DFT results

- SnMoS4 [P2/m]: rev-vdW-DF2 average volume per atom 20.6 Å³ per atom
- Ag2PdAl [P3m1], at 2.5 GPa: r²SCAN average volume per atom 15.8 Å³ per atom
- A15 Ta3Sn: PBEsol average volume per atom 18.2 Å³ per atom [lab value: volume = 18.36 Å³/atom (diffraction)]
- lonsdaleite (C) [P63/mmc], -1% biaxial strain in the (0001) plane: PBEsol average volume per atom 5.5 Å³ per atom [lab value: unstrained C (P63/mmc): volume = 5.66 Å³/atom (diffraction)]
- orthorhombic FeTe2, uniaxial strain ε = -2% along [010]: PBE average volume per atom 21.1 Å³ per atom [lab value: unstrained FeTe2 (Pnnm): volume = 21.44 Å³/atom (diffraction)]
- Ruddlesden-Popper Sr2ZrO4 [I4/mmm], +1% uniaxial strain along [110]: SevenNet-l3i5 (machine-learned potential) average volume per atom 16.1 Å³ per atom
- tetragonal TiVO4 [I4_1md], under biaxial strain of +1.5% in the (001) plane: MACE-MPA-0 (machine-learned potential) average volume per atom 10.7 Å³ per atom
- AuBe5-type ZrCu5: PBE average volume per atom 13.8 Å³ per atom
- rhombohedral Zn2SnGeO6 [R3]: PBE average volume per atom 10.8 Å³ per atom
- NbAs [I41md], +1.5% biaxial strain in the (100) plane: PBEsol average volume per atom 17.4 Å³ per atom [lab value: unstrained NbAs (I41md): volume = 17.39 Å³/atom (diffraction)]
- orthorhombic ordered Ga0.25In0.75Sb [Amm2]: r²SCAN average volume per atom 33.6 Å³ per atom
- rhombohedral BP [R-3m]: r²SCAN+D3(BJ)+SOC average volume per atom 11.6 Å³ per atom [lab value: BP (F-43m): volume = 11.68 Å³/atom (diffraction)]
- tetragonal FeGa2Se4 [I-42m]: PBE average volume per atom 24.9 Å³ per atom
- monoclinic AlB7N8 [Cm], 4 GPa: PET-OMat-S+D3(BJ) (machine-learned potential) average volume per atom 8.2 Å³ per atom
- tetragonal FeGa2Te4 [P-42m], under biaxial strain of +1% in the (001) plane: PBE average volume per atom 31.4 Å³ per atom
- orthorhombic AgTlSe [Pnma]: LDA average volume per atom 22.8 Å³ per atom [lab value: volume = 25.11 Å³/atom (diffraction)]